compound, symmetry, method, average volume per atom [Å³/atom], measured
Pb2Cd2RbCs3, Pm, DFT (r2SCAN), 47, -
Bi2Mg2Ba, I4/mmm, hybrid DFT (HSE06), 32, Bi2Mg2Ba (P-3m1): volume 33.63 Å³/atom (diffraction)
CuAg4, P4/nmm, DFT (PBEsol), 16, -
Rh2CsAs2, I4/mmm, DFT (r2SCAN), 24, -
Sb4AsPTeS3, Cm, HSE06+D3, 25, -
CuAg3La4, P4/mmm, DFT (r2SCAN), 27, -
RuTa5, Cmmm, DFT (r2SCAN), 17, -
Ga2Hf6N, P-3m1, TM, 18, -
NbKO3, P4mm, DFT (LDA), 12, volume 12.98 Å³/atom (diffraction)
AlGa4InSc2As8, Pm, DFT (LDA), 24, -
Ni2YLaO5, Pm, DFT (r2SCAN), 12, -
Mg3SrBa2O6, C2, DFT (LDA), 16, -
ordered Zr0.75Ti0.25Se2, P-3m1, r2SCAN+D3(BJ), 25, -
WMoS2Se2, Pmc21, rev-vdW-DF2, 19, -
Y3SbO6, R-3, DFT (r2SCAN), 15, -
CuSbTe, Pnma, MACE-MPA-0 (machine-learned potential), 30, -
Sn2Pb3Se2Te3, C2/m, DFT (r2SCAN), 32, -
Hf6ZrTiN2, Fm-3m, HISS, 18, -
Li4SeO5, C2/c, DFT (r2SCAN), 10, -
PdCoTiZr, P4mm, PET-OMat-S (machine-learned potential), 16, -
Sr2CN2F2, P-3m1, DFT (r2SCAN), 17, -
Cu3Ti5, Im-3m, EAM (force field), 16, -
TiCu4GeSe6, Cm, SevenNet-0 (machine-learned potential), 22, -
Pd3Au4Cu, C2/m, DFT (PBEsol), 15, -
NiKCsCl5, Imm2, hybrid DFT (HSE06), 32, -
Ba3SiS4O, R3m, DFT (r2SCAN), 28, -
Ni8Pt2Fe5Mn, P1, MACE-MPA-0 (machine-learned potential), 12, -
PdBaSi3, I4mm, DFT (PBEsol), 19, -
rock-salt GaTe, Fm-3m, PET-MAD-S 1.6 (machine-learned potential), 25, GaTe (C2/m): volume 29.94 Å³/atom (diffraction)
Rh2Pt, Pnma, PET-OMat-S (machine-learned potential), 15, -
Al8CuRu3, Immm, DFT (r2SCAN), 14, -
InAuO2, R-3m, DFT (r2SCAN), 15, -